First-principles data

Q: What does DFT-PBEsol give for WNb2Mo3Co7 in R3m (+0.75% biaxial strain in the (11-20) plane)?
A: The magnetic moment is 0.14 μ_B/atom.

Task: estimate the PBE+U result for Mn2S3O9 in P63/m.
Answer: magnetic moment 0.57 μ_B/atom

Task: estimate the DFT-PBE result for NiGa2Se4 in I-42m, No. 121 (-0.5% equibiaxial strain in (001)).
Answer: magnetic moment 0.27 μ_B/atom

Q: What does PW91 give for CaMn2PAs in I4mm, No. 107?
A: The magnetic moment is 0.61 μ_B/atom.

Q: What does DFT-r2SCAN give for LaFeTlO4 in Cmme, No. 67?
A: The magnetic moment is 0.00 μ_B/atom.

Task: estimate the AM05 result for manganese diboride (MnB2) in P6/mmm, No. 191 (-3.6% equibiaxial strain in (11-20)) (remark: not the ground state).
Answer: magnetic moment 0.56 μ_B/atom
Experiment gives unstrained MnB2 (AlB2 type, P6/mmm) a saturation moment per atom of 0.0633 μB.

Q: What does DFT-r2SCAN give for LCO (LiCoO2) in Fd-3m, No. 227?
A: The magnetic moment is 0.00 μ_B/atom.

Task: estimate the DFT (LDA) result for MnS2 in Pa-3 (spins ferromagnetic).
Answer: magnetic moment 0.33 μ_B/atom

Q: What does r2SCAN+rVV10 give for strontium nickel molybdate (Sr2NiMoO6) in I4/m, No. 87?
A: The magnetic moment is 0.20 μ_B/atom.

Task: estimate the DFT-PBEsol result for HfTa3Cr2C6 in C2, No. 5 (ferromagnetic).
Answer: magnetic moment 0.32 μ_B/atom

Task: estimate the DFT-PBEsol result for AgCo2Ni in Pmm2, No. 25 (using the RhCo2Ni cell parameters).
Answer: magnetic moment 1.02 μ_B/atom

Q: What does DFT-HSE06 give for CoCdCr4O8 in F-43m, No. 216 (remark: not the ground state)?
A: The magnetic moment is 1.07 μ_B/atom.

Task: estimate the DFT-PBE result for TiV2NbO8 in Cmm2, No. 35 ([001] axis strained by -3%, remaining dimensions unchanged).
Answer: magnetic moment 0.25 μ_B/atom

Task: estimate the DFT-r2SCAN result for Ca3MnO4 in C2/m, No. 12 (+1% equibiaxial strain in (010)).
Answer: magnetic moment 0.62 μ_B/atom

Task: estimate the DFT-PBEsol result for CuCd2Zn5O8 in P3m1, No. 156.
Answer: magnetic moment 0.03 μ_B/atom

Q: What does DFT-HSE06 give for LaVSe4 in P-6m2, No. 187?
A: The magnetic moment is 0.33 μ_B/atom.

Task: estimate the DFT-r2SCAN result for Cs2Ag2CrO4 in C2/m, No. 12.
Answer: magnetic moment 0.22 μ_B/atom

Q: What does DFT-PBE give for FeMn2CGe in P4/mmm, No. 123 (using the FeMn2CSn cell parameters)?
A: The magnetic moment is 0.83 μ_B/atom.

Task: estimate the DFT (LDA) result for manganese(II) sulfide (MnS) in Cmc21, No. 36 (-1.5% uniaxial strain parallel to [100]).
Answer: magnetic moment 0.00 μ_B/atom

Q: What does DFT-PBE give for Dy6AuCd in Pm-3, No. 200 (at 6 gigapascals)?
A: The magnetic moment is 3.63 μ_B/atom.

Task: estimate the DFT-PBE result for Cu2CdSnO4 in P4mm, No. 99 (remark: doubtful).
Answer: magnetic moment 0.03 μ_B/atom

Task: estimate the DFT-PBEsol result for CaNiCl5 in C2/c, No. 15.
Answer: magnetic moment 0.03 μ_B/atom

Task: estimate the DFT-PBEsol result for Mn2RuPtAs2 in Pmn21.
Answer: magnetic moment 1.06 μ_B/atom

Task: estimate the DFT-r2SCAN result for C14 ScFe2 in P63/mmc (spins ferromagnetic).
Answer: magnetic moment 1.05 μ_B/atom
In experiments on ScFe2 (P63/mmc), the net moment is 0.967 μB/atom (at 4.2 K, by magnetometry).